DFT results

Measurements on Na2O (Fm-3m) find a bulk modulus of 55.6 GPa (synchrotron powder X-ray diffraction in a diamond anvil cell). When antifluorite sodium oxide is calculated with DFT (PBE), the bulk modulus B is 46 GPa.